Formula & Symmetry & System & Method & Result & experiment \\
\hline
ZrTi$_{2}$Ni$_{3}$Si$_{3}$ & P3m1, No. 156 & - & DFT (LDA) & computed smallest valence-to-conduction band gap at the same k-point 0.926 eV & - \\
Y$_{3}$Sc$_{2}$Ga$_{2}$N$_{7}$ & R$\bar{3}$m, No. 166 & using the Y$_{3}$Sc$_{2}$Al$_{2}$N$_{7}$ cell parameters & optB88-vdW & computed smallest valence-to-conduction band gap at the same k-point 0.959 eV & - \\
SnS$_{2}$ & Pbca, No. 61 & using the ZrS$_{2}$ cell parameters & DFT-PBEsol & computed smallest valence-to-conduction band gap at the same k-point 0.197 eV & unstrained SnS2 (P-3m1): smallest direct gap 2.88 eV (optical measurement) \\
Ge$_{2}$N$_{2}$O & Cmc2$_{1}$, No. 36 & +0.8% (001) biaxial strain & DFT-HSE06 & computed smallest valence-to-conduction band gap at the same k-point 4.475 eV & - \\
1T-HfSe2 & P-3m1 & -3.6% biaxial strain in the (0001) plane & r²SCAN0 & computed smallest valence-to-conduction band gap at the same k-point 2.817 eV & unstrained HfSe2 (1T, P-3m1): smallest direct gap 2.02 eV (reflectivity) \\
GeTiO$_{4}$ & Cmmm, No. 65 & - & DFT (LDA) & computed smallest valence-to-conduction band gap at the same k-point 1.123 eV & - \\
AgAuCl4 & C2/c & -2% biaxial strain in the (001) plane & SOGGA11-X & computed smallest valence-to-conduction band gap at the same k-point 3.763 eV & - \\
AgAlS$_{2}$ & P$\bar{4}$m2, No. 115 & P = 0.5 GPa & DFT-HSE06 & computed smallest valence-to-conduction band gap at the same k-point 2.717 eV & AgAlS2 (chalcopyrite, I-42d) at ambient pressure: band gap 3.13 eV \\
RbScSe$_{2}$ & R$\bar{3}$m, No. 166 & - & r²SCANh & computed smallest valence-to-conduction band gap at the same k-point 3.082 eV & - \\
YZn$_{3}$P$_{3}$ & P6$_{3}$/mmc, No. 194 & - & SOGGA11 & computed smallest valence-to-conduction band gap at the same k-point 1.239 eV & - \\
InGa2Al2As5 & I-4m2 & +3% uniaxial strain along [110] & DFT-PBEsol & computed smallest valence-to-conduction band gap at the same k-point 0.451 eV & - \\
Pb$_{2}$SrS$_{3}$ & Immm, No. 71 & - & DD-PBE0 & computed smallest valence-to-conduction band gap at the same k-point 2.088 eV & - \\
ScInN$_{2}$ & I4$_{1}$/amd, No. 141 & P = 7.5 GPa & DFT-r2SCAN & computed smallest valence-to-conduction band gap at the same k-point 2.419 eV & - \\
Al$_{4}$NPAs$_{2}$ & P$\bar{4}$m2, No. 115 & using the Ga$_{4}$NPAs$_{2}$ cell parameters & WC & computed smallest valence-to-conduction band gap at the same k-point 0.581 eV & - \\
AlN & P4$_{2}$/mnm, No. 136 & P = 6 GPa & DFT (LDA) & computed smallest valence-to-conduction band gap at the same k-point 4.110 eV & AlN (F-43m): smallest direct gap 5.93 eV (film, spectroscopic ellipsometry) \\
Cd$_{2}$Sn$_{2}$S$_{3}$Se & Cm, No. 8 & using the Sn$_{2}$Pb$_{2}$S$_{3}$Se cell parameters & B1WC & computed smallest valence-to-conduction band gap at the same k-point 1.410 eV & - \\
Cs2K2TiTe4 & C222 & - & MS2 & computed smallest valence-to-conduction band gap at the same k-point 1.948 eV & - \\
RbInBr6 & P1 & - & mBEEF & computed smallest valence-to-conduction band gap at the same k-point 2.868 eV & - \\
SrMg$_{2}$Ti$_{2}$O$_{7}$ & Imm2, No. 44 & - & evGW0@PBEsol & computed smallest valence-to-conduction band gap at the same k-point 5.501 eV & - \\
AgZn$_{2}$InSe$_{4}$ & I$\bar{4}$2m, No. 121 & using the AgZn$_{2}$InS$_{4}$ cell parameters & DFT-HSE06 & computed smallest valence-to-conduction band gap at the same k-point 1.893 eV & - \\
K$_{2}$HfCl$_{4}$Br$_{2}$ & I4/m, No. 87 & using the Rb$_{2}$HfCl$_{4}$Br$_{2}$ cell parameters & DD-RSH-CAM & computed smallest valence-to-conduction band gap at the same k-point 6.997 eV & - \\
rhombohedral LiNbO$_{3}$ & R3c, No. 161 & +1% equibiaxial strain in (11$\bar{2}$0), other strain components zero & DFT-HSE06 & computed smallest valence-to-conduction band gap at the same k-point 5.114 eV; energy difference ΔE with respect to the unstrained lattice 1.841 meV atom⁻¹; avg. in-plane stress (+ = tension) 2.735 GPa & unstrained LiNbO3 (R3c): smallest direct gap 3.8 eV (single crystal, optical absorption) \\
rock-salt MgSe & Fm-3m & - & DFT (LDA) & computed smallest valence-to-conduction band gap at the same k-point 2.601 eV & MgSe (zincblende, F-43m): band gap 4.0 eV \\
K$_{3}$AuSe$_{2}$ & R$\bar{3}$c, No. 167 & - & DFT-HSE06 & computed smallest valence-to-conduction band gap at the same k-point 3.218 eV & - \\
Cl$_{3}$F & Cmc2$_{1}$, No. 36 & P = 6 GPa & HSE06+D3 & computed smallest valence-to-conduction band gap at the same k-point 4.252 eV & - \\
LaNbO$_{4}$ & P2/c, No. 13 & - & r²SCAN+D3(BJ)-ATM & computed smallest valence-to-conduction band gap at the same k-point 4.066 eV & LaNbO4 (monoclinic fergusonite, C2/c): band gap 4.35 eV (powder, UV-vis diffuse reflectance) \\
ScGaAl$_{2}$N$_{4}$ & R3m, No. 160 & +0.75% (0001) biaxial strain & SOGGA & computed smallest valence-to-conduction band gap at the same k-point 2.640 eV & - \\
Cu$_{2}$AlBS$_{4}$ & I$\bar{4}$, No. 82 & -0.8% (001) biaxial strain & DFT-HSE06 & computed smallest valence-to-conduction band gap at the same k-point 3.074 eV; energy difference ΔE with respect to the unstrained lattice 0.797 meV atom⁻¹; avg. in-plane stress (+ = tension) -0.989 GPa & - \\
Te4Sb3AsBr4 & Cm, #8 & lattice parameters set to Te4Sb3AsI4 values & DSH & computed smallest valence-to-conduction band gap at the same k-point 1.490 eV & - \\
InAl$_{3}$P$_{2}$Sb$_{2}$ & C2, No. 5 & - & revPBE0 & computed smallest valence-to-conduction band gap at the same k-point 2.583 eV & - \\
CsSrBiBr$_{6}$ & P312, No. 149 & +0.8% (11$\bar{2}$0) biaxial strain & PBEsol+D3(BJ) & computed smallest valence-to-conduction band gap at the same k-point 3.630 eV & - \\
Cd2ZnSeTe2 & I-4m2 & - & DFT-HSE06 & computed smallest valence-to-conduction band gap at the same k-point 1.478 eV; hole effective mass (harmonic mean over directions) 0.244 m₀ & - \\